C6H11N15O6 (P-1): theory against experiment

Volume
- calculated, r2SCAN+rVV10: 9.48 Å³/atom
- expt.: 9.94 Å³/atom (104 K, diffraction)